Simulation summary

crystal	symmetry	case	method	result	lab value
GaMg14Zn	P-6m2	-	r2SCAN meta-GGA	mean atomic volume 21 A^3/atom	-
HgSeTe2Zn2	Cmc21	(110) surface	r2SCAN+rVV10	ionisation energy 5.5 eV	-
O4RuTa	I41md	-	r2SCAN meta-GGA	mean atomic volume 11 A^3/atom	-
LiO6P2Rb	Fdd2	-	HSE06 hybrid DFT	computed direct band gap 7.19 eV	-
CuGaMn	P63/mmc	-	r2SCAN meta-GGA	bulk modulus B 113 GPa	-
Al2MgO4 spinel	-	-	derived from the RPA on the volume (on r2SCAN's orbitals)	ρ_RPA 3.549 g/cc	density = 3.6 g/cm³ (spinel, 298 K)
Mg3MnNi2	Fd-3m	-	r2SCAN meta-GGA	shear modulus G 50 GPa; Young's modulus 122 GPa	-
La5SSb4	I4/m	(001) surface	r2SCAN meta-GGA	surface energy σ 0.5 J/m2	-
CHf2Zn	Cmcm	-	r2SCAN meta-GGA	bulk modulus B 146 GPa	-
KInSe2	I4/mcm	-	r2SCAN meta-GGA	mean atomic volume 29 A^3/atom	KInSe2 (C2/c): volume = 31.17 Å³/atom (diffraction)
Cd2Ge2NSb3	C2	-	r2SCAN, harmonic	r2SCAN-calculated lowest optical vibrational frequency at Γ (minus sign for imaginary modes) 34 cm-1; highest optical phonon frequency at the Gamma point calculated with r2SCAN without LO/TO splitting 589 cm-1; lowest r2SCAN vibrational frequency among modes that double the unit cell (negative for an imaginary mode) 21 cm-1; largest imaginary phonon frequency (r2SCAN, given as negative, 0 if none) 0 cm-1; highest lattice vibrational frequency from the r2SCAN meta-GGA 609 cm-1; phonon DOS centroid (r2SCAN) 171 cm-1	-
CaIrO3	Cmcm	(010) surface	r2SCAN meta-GGA	surface energy σ 1.6 J/m2	-
Mn4P3Zr2	P-62m	-	r2SCAN+DMFT at 600 K with a fixed double counting, paramagnetic	DMFT-calculated electronic gap of the paramagnet 0.0 eV; largest unscreened (instantaneous) local moment along one axis within DMFT 2.48 μ_B; DMFT persistent local moment 1.77 μ_B	-
LiSr2Nb3O10	I-4m2	-	HSE06 hybrid DFT	mean atomic volume 13 A^3/atom	-
brownmillerite (AlCa2FeO5)	-	-	r2SCAN+U	bulk modulus B 142 GPa	-
PbSnO4	I-4	-	r2SCAN meta-GGA	mean atomic volume 21 A^3/atom	-